Simulation summary

compound & symmetry & case & measured & method & remark & result \\
\hline
EuPbTe2 & R-3m & - & - & SevenNet-0 (machine-learned potential) & - & bulk modulus 33 GPa \\
CsGeI₂Br & Pmmm & - & - & DFT (PBE) & - & computed band gap 1.61 eV \\
WC & R3m & -2.4% biaxial strain in the (0001) plane & unstrained WC (α, hexagonal, P-6m2): density = 15.7 g/cm³ (293 K) & rev-vdW-DF2 & - & lattice parameter a 2.882 Å; c-axis length 16.91 Å; crystallographic density D_x 16.04 g/cm3; mean nearest-neighbour (NN) spacing 2.172 Å; minimum distance from C to its nearest neighbors 2.158 Å; distance from carbon to the furthest atom in its first coordination sphere 2.195 Å \\
Fe & I4/mmm & biaxially strained by -1.2% in the (110) plane & unstrained Fe (fcc, Fm-3m): ordered moment = 0.7 μB (for Fe, metastable fcc phase) & r2SCAN meta-GGA & - & density of electronic states g(E) within roughly 0.4 eV on either side of the Fermi level 1.076 states/eV per atom; max. atomic spin moment m_s 2.510 Bohr magnetons \\
AuAg₂In & Fm-3m & - & - & DFT (PBE) & - & lowest zone-center optical phonon frequency (negative if imaginary) 82.62 cm⁻¹ \\
Pb3Si5 & Amm2 & +1.2% shear strain between [001] and [010] & - & PET-OMAD-S (machine-learned potential) & - & total energy per atom referenced to zero strain 0.172 meV atom⁻¹; stress in shear 0.233 GPa \\
1T-WS₂ & P-3m1 & under an applied pressure of 1 GPa & - & DFT-LDA & - & density of electronic states g(E) within roughly 0.2 eV on either side of the Fermi level 0.378 states/eV per atom; Fermi-surface average of v_F 4.469 10⁵ m/s \\
Sc₂InAlN₄ & P2/m & - & - & DFT (PBEsol) & - & G_VRH 129.6 GPa; VRH-averaged elastic modulus E 323.2 GPa; Poisson's ratio ν_H in the Hill approximation 0.246; longitudinal acoustic velocity (polycrystalline average) 8.378 km/s; transverse acoustic velocity v_T in polycrystalline form 4.860 km/s \\
RuCo2Cu & Cm & - & - & SevenNet-0 (machine-learned potential) & - & average volume per atom 11.9 Å³ per atom \\
GaSbP₂ & P-4m2 & - & - & DFT (PBEsol) & - & formation energy per atom 0.16 eV/atom \\
BaSrRuPbO₆ & I-4 & - & - & MACE-MPA-0 (machine-learned potential) & - & formation energy per atom -1.88 eV/atom \\
AgCrSe₂ & R3m & biaxially strained by +0.5% in the (0001) plane & unstrained AgCrSe2 (hexagonal delafossite-type, polar R3m): saturation moment per atom = 0.7 μB (single crystal, in a saturating field, pulsed-field magnetization) & DFT (PBE) & - & magnetization M 0.75 Bohr magnetons per atom \\
Au₄InSb & C2 & - & - & DFT (PBE) & - & average volume per atom 21.8 Å³ per atom \\
MoCrO4 & Cmmm & - & - & DFT (PBEsol) & - & magnetization M 0.00 Bohr magnetons per atom \\
Sn₂Ge₅Si & I-42m & biaxially strained by +2% in the (001) plane & - & DFT-LDA & - & total energy per atom referenced to zero strain 6.923 meV atom⁻¹; average in-plane normal stress (+ tensile, − compressive) 2.223 GPa \\
AlN & P6₃/mmc & starting from the NiAs-type structure & AlN (hexagonal, P63mc): Debye temperature = 950 K (from elastic constants, from polycrystalline elastic constants) & PET-OMAD-S+D3(BJ) (machine-learned potential) & - & Debye characteristic temperature from elastic data 1143 K \\
PtPb₂ & P-3m1 & - & - & DFT-LDA & - & bulk modulus 62 GPa \\
LuYAl2O6 & P4/mmm & on the lattice of LaYAl2O6 & - & DFT (PBEsol) & - & mean nearest-neighbour (NN) spacing 2.012 Å; ⟨d⟩ from the Lu site to its 12 NNs 2.623 Å \\
Al2Sc3N5 & Immm & - & - & DFT (PBEsol) & - & formation energy per atom -1.73 eV/atom \\
Co3Pd5Ni2 & P3m1 & at 5 GPa & - & DFT (PBE) & - & lattice parameter a 2.663 Å; c-axis length 21.18 Å; crystallographic density D_x 10.55 g/cm3; mean nearest-neighbour (NN) spacing 2.536 Å; minimum distance from Pd to its nearest neighbors 2.584 Å; distance from palladium to the furthest atom in its first coordination sphere 2.825 Å \\
PbCaZr₂O₆ & Cmmm & - & - & MACE-MPA-0 (machine-learned potential) & - & bulk modulus 150 GPa \\
Fe₂CoPd & P4/mmm & - & - & DFT (PBE) & - & density of states at the Fermi energy 0.999 states/eV per atom; DOS spin polarization near E_F -69.44 %; max. atomic spin moment m_s 2.791 Bohr magnetons \\
Ga₃AlPAs₃ & Amm2 & under uniaxial strain of +1.6% in the [010] direction & - & GFN1-xTB (tight binding) & - & average volume per atom 23.2 Å³ per atom \\
Zr₂TiNbC₂Si₂ & Pmm2 & biaxially strained by +1.6% in the (010) plane & - & r2SCAN meta-GGA & - & distance from carbon to the furthest atom in its first coordination sphere 2.415 Å; relative change in the (010) interplanar spacing -0.564 % \\
Ga₂Al₃As₅ & R3m & biaxially strained by -1.5% in the (10-10) plane & - & DFT (PBE) & - & average volume per atom 23.1 Å³ per atom \\
WMo₃Se₈ & Pmm2 & +3.6% shear deformation between [100] and [010] & - & GFN1-xTB (tight binding) & - & computed E_g (direct) 1.238 eV \\
AuZn₂SbO₄ & P2/m & - & - & DFT-LDA & doubtful: the gap is so narrow that the bands may be crossed or inverted & computed band gap 0.11 eV \\
Zn₄SeTe₃ & P-4m2 & - & - & MACE-MPA-0 (machine-learned potential) & - & average volume per atom 28.3 Å³ per atom \\
BiVTe₄ & P2/m & biaxially strained by -2.4% in the (001) plane & - & DFT (PBEsol) & - & density of electronic states g(E) within roughly 0.2 eV on either side of the Fermi level 0.544 states/eV per atom; DOS spin polarization near E_F 31.09 %; max. atomic spin moment m_s 1.013 Bohr magnetons; total energy per atom referenced to zero strain 7.173 meV atom⁻¹; average in-plane normal stress (+ tensile, − compressive) -1.700 GPa \\
Hf₃Co₂PtPb₃ & P-6 & - & - & DFT (PBE) & - & max. atomic spin moment m_s 0.000 Bohr magnetons \\
MnCdC₂O₆ & R-3 & - & - & optB88-vdW+U & - & computed band gap 2.83 eV \\
Nb₃V₃Sn₂ & R32 & biaxially strained by +0.8% in the (0001) plane & - & WC & - & average volume per atom 16.9 Å³ per atom \\